{"formula": "Ti2La3N3O4", "sg": "#119", "case": "+1% uniaxial strain along [110]", "xc": "PBE", "theoretical VBM–CBM gap [eV]": 1.02}
{"formula": "α-manganous sulfide", "case": "on the lattice of MnSe", "measured": "unstrained MnS (rock salt, Fm-3m): highest zone-centre phonon 185 cm⁻¹ (infrared reflectance)", "xc": "SevenNet-0 (machine-learned potential)", "remark": "without LO-TO splitting", "ω_max(Γ) [cm^-1]": 99}
{"formula": "InAg4Y", "sg": "#216", "xc": "PET-OMat-S (machine-learned potential)", "remark": "without LO-TO splitting", "ω_max(Γ) [cm^-1]": 231}
{"formula": "rutile iron difluoride", "sg": "#136", "case": "+1.12% shear strain between [110] and [001]", "xc": "PBE", "average nearest-neighbor distance [Å]": 1.995, "smallest first-neighbour distance of fluorine [Å]": 1.995, "maximum first-shell bond length around fluorine [Å]": 2.159}
{"formula": "CoNiSi4", "sg": "P4/mmm", "case": "+0.75% uniaxial strain along [001]", "xc": "PBE", "N(E) within ~0.2 eV of EF [states/eV per atom]": 0.202}
{"formula": "HfTi3Si4", "sg": "Pm", "case": "-1.5% biaxial strain in the (001) plane", "xc": "PET-MAD-S 1.6 (machine-learned potential)", "energy relative to the unstrained structure [meV per atom]": 6.207, "avg. in-plane stress (+ = tension) [GPa]": -4.403}
{"formula": "AlGaO3", "sg": "#8", "case": "-0.75% biaxial strain in the (001) plane", "xc": "PBEsol", "lattice parameter a [Å]": 11.98, "cell length b [Å]": 2.960, "unit-cell edge length c [Å]": 5.748, "mass per unit volume [g/cm3]": 4.856, "average nearest-neighbor distance [Å]": 1.824, "smallest first-neighbour distance of oxygen [Å]": 1.778}
{"formula": "CuAg3I4", "sg": "#215", "case": "+2.4% biaxial strain in the (110) plane", "xc": "HSE03", "remark": "doubtful: it includes the strain energy of another functional's geometry", "energy relative to the unstrained structure [meV per atom]": 4.071}
{"formula": "quartz (silicon(IV) oxide)", "sg": "#154", "case": "-2.4% biaxial strain in the (0001) plane", "xc": "r²SCAN", "remark": "doubtful", "hole conductivity effective mass (directional harmonic mean) [m0]": 3.456}
{"formula": "columbium", "sg": "#225", "measured": "Nb (Im-3m): volume 17.98 Å³/atom (diffraction)", "xc": "GFN1-xTB (tight binding)", "cell volume per atom [Å3/atom]": 19.1}
{"formula": "lanthanum aluminium oxide", "sg": "#74", "measured": "LaAlO3 (pseudocubic perovskite, R-3c): density 6.51 g/cm³ (single crystal, 298 K)", "xc": "PBE", "mass per unit volume [g/cm3]": 6.374, "average nearest-neighbor distance [Å]": 2.030, "lattice parameter a [Å]": 5.396, "cell length b [Å]": 7.622, "unit-cell edge length c [Å]": 5.419, "minimum distance from Al to any other atom [Å]": 1.921}
{"formula": "Sr2TiNbO6", "sg": "Fm-3m", "xc": "PBE", "N(E) within ~0.2 eV of EF [states/eV per atom]": 0.204}
{"formula": "elemental iron", "sg": "#225", "measured": "Fe (Im-3m): shear modulus 83 GPa (298 K); Fe (bcc, Im-3m): Young's modulus 200 GPa (average)", "xc": "PBE", "remark": "doubtful", "N(E) within ~0.2 eV of EF [states/eV per atom]": 1.738, "mean carrier speed at the Fermi energy [10⁵ m/s]": 3.571, "GH [GPa]": 171.8, "Young's modulus E in the Hill approximation [GPa]": 429.5, "elastic stiffness c11 [GPa]": 424.7, "elastic stiffness c12 [GPa]": 216.7}
{"formula": "ordered CuIn0.5Al0.5O2", "sg": "#10", "xc": "mBJ", "effective mass of electrons [m0]": 0.65}
{"formula": "SbVSe4", "case": "free-standing 2D crystal, -0.8% uniaxial strain in its plane, at right angles to a shortest lattice vector", "xc": "PBEsol", "remark": "doubtful", "spin polarization around the Fermi energy [%]": 28.31}
{"formula": "Fe3SbO4F3", "sg": "#155", "xc": "r²SCAN", "net magnetization [Bohr magnetons per atom]": 0.00}
{"formula": "As2STe2", "sg": "R3m", "xc": "PBEsol+D3(BJ)", "remark": "doubtful: the gap is so narrow that the bands may be inverted", "hole conductivity effective mass (directional harmonic mean) [m0]": 0.042}
{"formula": "Al2GaN3", "sg": "#186", "case": "+5.4% shear strain between [1-100] and [0001]", "xc": "GLLB-SC", "hole conductivity effective mass (directional harmonic mean) [m0]": 0.768}
{"formula": "SnZrPb2O6", "sg": "#38", "xc": "PBEsol", "effective mass of electrons [m0]": 0.47}
{"formula": "NiPtRb4H4", "sg": "#123", "xc": "PBE", "remark": "doubtful: the gap is so narrow that the bands may be inverted", "hole conductivity effective mass (directional harmonic mean) [m0]": 3.400}
{"formula": "2H-gallium(III) antimonide", "measured": "GaSb (F-43m): shear modulus 34.2 GPa (isotropic average of measured elastic constants); GaSb (cubic, F-43m): Young's modulus 76 GPa (298 K)", "xc": "MACE-MPA-0 (machine-learned potential)", "GH [GPa]": 26.51, "Young's modulus E in the Hill approximation [GPa]": 67.51, "elastic stiffness c11 [GPa]": 86.04, "elastic stiffness c12 [GPa]": 35.66, "elastic stiffness c13 [GPa]": 24.98, "elastic stiffness c33 [GPa]": 103.7}
{"formula": "Al2Ga3InN6", "sg": "#8", "case": "+1% uniaxial strain along [010]", "xc": "PBE", "effective mass of electrons [m0]": 0.18}
{"formula": "HgPbSe2", "sg": "#187", "case": "at 0.5 GPa", "xc": "PBEsol0", "theoretical direct band gap [eV]": 0.714}
{"formula": "spinel mercury thiochromite", "xc": "PET-OMat-S (machine-learned potential)", "formation energy [eV/atom]": -0.58}
{"formula": "Nb2TiCN2", "sg": "#156", "case": "on the lattice of HfNb2CN2", "xc": "r²SCAN", "average nearest-neighbor distance [Å]": 2.224, "average distance from the Ti site to its 6 nearest neighbors [Å]": 2.221}
{"formula": "NiPt2Pd", "sg": "#47", "case": "on the lattice of CoPt2Ni", "xc": "PBEsol", "N(E) within ~0.2 eV of EF [states/eV per atom]": 1.639, "mean carrier speed at the Fermi energy [10⁵ m/s]": 2.717, "spin polarization around the Fermi energy [%]": -25.02, "highest spin moment of any atom [μ_B]": 0.628}
{"formula": "α-gallium(III) arsenate", "sg": "#152", "case": "-1% biaxial strain in the (0001) plane", "measured": "unstrained GaAsO4 (hexagonal, P3121): density 4.2 g/cm³; unstrained GaAsO4 (α-quartz structure, P3121): a = 4.986, c = 11.375 Å (173 K, diffraction)", "xc": "PBE", "lattice parameter a [Å]": 5.063, "unit-cell edge length c [Å]": 11.72, "mass per unit volume [g/cm3]": 3.995, "average nearest-neighbor distance [Å]": 1.740, "smallest first-neighbour distance of oxygen [Å]": 1.716, "maximum first-shell bond length around oxygen [Å]": 1.861}
{"formula": "corundum-type gallium sesquioxide", "case": "at 15 GPa", "measured": "Ga2O3 (C2/m) at ambient pressure: volume 10.44 Å³/atom (273 K, diffraction)", "xc": "LDA", "cell volume per atom [Å3/atom]": 9.0}
{"formula": "Na3Fe2NiO6", "sg": "C2/m", "xc": "PBE+U", "net magnetization [Bohr magnetons per atom]": 0.92}
{"formula": "Cu2GaAlO4", "sg": "P-3m1", "xc": "RPBE", "formation energy [eV/atom]": -1.54}
{"formula": "WVS2Te2", "sg": "P-6m2", "xc": "PBEsol", "theoretical VBM–CBM gap [eV]": 0.00}
{"formula": "LiPt6Pd", "sg": "P4/mmm", "case": "-3% uniaxial strain along [001]", "xc": "PBE", "cell volume per atom [Å3/atom]": 14.9}